| Formula | Symmetry | Case | experiment | Functional | Result |
|---|---|---|---|---|---|
| La2Mn2O7 | Fd-3m | - | - | r²SCAN+U | net magnetization 0.55 Bohr magnetons per atom |
| Cu3TiTa3O11 | No. 20 | temperature: 300 | - | r2SCAN | κ_L (avg., isotopically pure, 300 K, r2SCAN-BTE) 2.32 W/(m·K); four-phonon scattering fraction for heat-carrying modes at 300 K from the Boltzmann transport equation with r2SCAN 13.4 %; phonon mean free path at 50% cumulative lattice thermal conductivity at 300 K (BTE, r2SCAN) 6.4 nm |
| Mg2ZnGa4 | No. 139 | (301) surface plane | - | r2SCAN | specific surface energy 0.81 J m-2 |
| Sn11GeSe24 | No. 164 | - | - | HSE06 | calculated E_gap 0.83 eV |
| Zn2AlPN4 | No. 31 | - | - | a calculation of effective masses (r²SCAN on HSE06's structure, without spin-orbit coupling) | energy of the lowest opposite-spin conduction state above the conduction band minimum 0.00 eV; interband spacing to the next-higher band at the electron band edge 1.98 eV; minimum VB1–VB2 splitting over states near the VBM 0.21 eV; m_h* along the lightest direction 0.54 m_0; highest hole effective mass in any crystal direction 6.46 m_0; absolute VBM offset between spin channels 0.00 eV |
| MnPtO4 | No. 14 | double counting: following, bands: pbesol, kelvin: 600, wavelength: 633 | - | PBEsol+DMFT at 600 K with no U on the anions | energy gap of the paramagnetic state in the DFT+DMFT calculation of optical properties 1.1 eV; reflectivity at 633 nm (DMFT) 31 %; DMFT absorption coefficient at 633 nm 12.4 per μm; photon energy at α = 5 × 10⁴ cm⁻¹ for an insulator in DMFT 1.5 eV; solar-weighted absorptance of the 200-nm-thick insulator film from dynamical mean-field theory 62 % |
| Ti3Cu2O | No. 213 | - | - | r2SCAN | density 6.32 g/cm³; energy above the convex hull of competing phases 38 meV per atom; cohesive energy per atom 5.14 eV atom⁻¹; total density of states (TDOS) at E_F 0.67 per eV per atom |
| Cu3Si | I4/mmm | - | - | PBEsol | V/N 11.5 Å3/atom |
| NaCl-type scandium monoxide | - | - | - | PBEsol | resistivity of a square wire of width 8 nm at 300 K 30.9 uOhm cm |
| Mg4InGa3Sb4Se4 | Pm | - | - | r²SCAN+rVV10 | rigidity modulus 22 GPa; Young's modulus (Y) 58 GPa |
| Zr2BeBC2 | No. 166 | - | - | r2SCAN | heat of formation -0.78 eV atom⁻¹ |
| Cs6Cu2Si2Te7Se | Cm | temperature: 300 | - | Boltzmann equation in the hybrid HSE06 | orientation-averaged phonon thermal conductivity at 300 K calculated with the HSE06 hybrid functional 0.23 W/(m·K); κ_L along the lowest-κ direction at 300 K (HSE06, BTE) 0.16 W/(m·K); lattice thermal conductivity anisotropy ratio κ_max/κ_min at 300 K (BTE, HSE06) 2.18; average phonon linewidth-to-frequency ratio at 300 K from the Boltzmann transport equation with HSE06 7.12 %; coherence (tunnelling) conductivity normalised to total κ_L at 300 K (HSE06 + BTE) 37.41 % |
| Ca2ReC2 | Pnma | - | - | r2SCAN | ρ_el-ph (T = 300 K, lowest-resistivity direction) 17.03 uOhm cm; ρ_max/ρ_min over crystal directions 111.31; phonon-limited resistivity at 77 K from the Ziman formula (r2SCAN) 6.03 uOhm cm; phonon-limited (1/ρ)(dρ/dT) at T = 300 K from r2SCAN 0.422 % per K; Drude mean free time of electrons at 300 K from the r2SCAN functional 42.7 fs; r2SCAN plasma frequency 1.51 eV |
| KIO3 | R3c | - | KIO3 (P1): refractive index = 1.6967 (single crystal, at 589.3 nm, least principal value) | r²SCAN, of the electrons alone, at long wavelengths | birefringence Δn 0.138; index of refraction (n) 1.814 |
| LuZn3Hf3F21 | C2/c | - | - | r2SCAN | ion-clamped dielectric constant 2.06; lowest optical phonon frequency at Γ -26 cm⁻¹; maximum zone-center phonon frequency with LO-TO splitting 657 cm⁻¹ |
| ilmenite-type CuVO3 | No. 148 | - | - | r²SCAN+U with the gap of HSE06, with independent particles | film extinction coefficient at 248 nm 1.39; optical constant n of the film at a wavelength of 248 nm 2.63 |